Calculated properties

With SevenNet-l3i5+D3(BJ) (machine-learned potential), we obtain for monoclinic C18H10Cl2N2 in P2_1/c, monoclinic (remark: doubtful: it relaxed to a cell whose proportions differ from the given one's by over 8%) a volume of 10.0 Å^3/atom. Measurements on it find a volume of 10.05 Å³/atom (113 K, diffraction).

With r2SCAN meta-GGA, we obtain for IrGe4 in P3121 (-3% biaxial strain in the (0001) plane) a volume of 16.8 Å^3/atom.

Calculations on monoclinic Cd3Hg2Se2Te3 in Cm, monoclinic (+0.8% equibiaxial strain in (001)) with Stillinger-Weber (force field) yield a volume of 31.7 Å^3/atom.

Calculations on hexagonal B3Ru2 in P6_3/mmc, hexagonal (under 15 GPa) with r2SCAN meta-GGA yield a volume of 9.0 Å^3/atom. Experiment gives B3Ru2 (P63/mmc) at ambient pressure a volume of 9.36 Å³/atom (diffraction).